{"compound": "trigonal SnSi5", "space_group": "P3m1", "method": "LDA", "remark": "doubtful: the gap is so narrow that the bands may be crossed or inverted", "theoretical band gap [eV]": 0.11}
{"compound": "orthorhombic In2TeS", "space_group": "Fmmm", "system": "+1.2% shear deformation between [100] and [010]", "method": "LDA", "energy relative to the unstrained cell [meV/atom]": 0.069, "shear stress [GPa]": 0.084}
{"compound": "rock-salt germanium monoselenide", "space_group": "Fm-3m", "method": "SCAN", "remark": "doubtful: it includes the strain energy of another functional's geometry", "energy of formation [eV/atom]": -0.17, "measured": "GeSe (Pnma): formation enthalpy = -50.3 kJ/mol (298.15 K, fluorine combustion calorimetry)"}
{"compound": "trigonal In6SbAs2P3", "space_group": "P31m", "method": "PBE+D3(BJ)", "volume [Å³/atom]": 27.8}
{"compound": "CdP2", "space_group": "I4122", "method": "GGA-PBEsol", "hole mass (harmonic mean over directions) [m_e]": 0.662}
{"compound": "ilmenite-type zinc metatitanate", "method": "GGA-PBEsol", "lowest optical phonon at the zone centre (negative if imaginary) [cm⁻¹]": 138.4, "mean electronic relative permittivity": 5.900, "long-wavelength refractive index (mean over directions)": 2.429, "birefringence (extraordinary less ordinary index)": -0.240}
{"compound": "HfZrSe4", "space_group": "P-4m2", "method": "MACE-MPA-0+D3(BJ) (machine-learned potential)", "energy of formation [eV/atom]": -1.08}
{"compound": "tetragonal RbNaPb2Cl6", "space_group": "P4/mmm", "method": "SevenNet-l3i5 (machine-learned potential)", "volume [Å³/atom]": 36.8}
{"compound": "trigonal InVC2", "space_group": "P3m1", "system": "-2% [0001] uniaxial strain", "method": "GGA-PBEsol", "remark": "doubtful", "density of states within about 0.2 eV of the Fermi level [states/eV per atom]": 0.299}
{"compound": "rock-salt RbH", "space_group": "Fm-3m", "method": "r²SCAN", "Poisson's ratio (Hill average)": 0.206, "longitudinal speed of sound in a polycrystal [km/s]": 2.982, "transverse speed of sound in a polycrystal [km/s]": 1.815, "elastic Debye temperature [K]": 198.7}
{"compound": "monoclinic NbW3S5Se3", "space_group": "Pm", "system": "biaxially strained by +1.5% in the (001) plane", "method": "PBE+D3(BJ)", "remark": "doubtful", "density of states within about 0.4 eV of the Fermi level [states/eV per atom]": 0.256}
{"compound": "orthorhombic Hf3W5N8", "space_group": "Pmm2", "method": "WC", "remark": "doubtful: it includes the strain energy of another functional's geometry", "energy of formation [eV/atom]": -1.08}
{"compound": "tetragonal K2La2Ti3O10", "space_group": "I4/mmm", "system": "biaxially strained by -0.8% in the (110) plane", "method": "GGA-PBE", "remark": "doubtful", "hole mass (harmonic mean over directions) [m_e]": 1.814}
{"compound": "orthorhombic Rb2Pd3Se4", "space_group": "Fddd", "system": "+2% [010] uniaxial strain", "method": "LDA", "theoretical band gap [eV]": 0.88}
{"compound": "hexagonal tungsten carbide", "system": "with the lattice vectors of WN", "method": "GGA-PBE", "theoretical band gap [eV]": 0.00, "measured": "unstrained WC (P-6m2): band gap = 0 eV (a metal, no gap)"}
{"compound": "trigonal titania", "space_group": "P3_221", "method": "GGA-PBEsol", "volume [Å³/atom]": 19.7, "measured": "TiO2 (P42/mnm): volume = 10.39 Å³/atom (300 K, diffraction)"}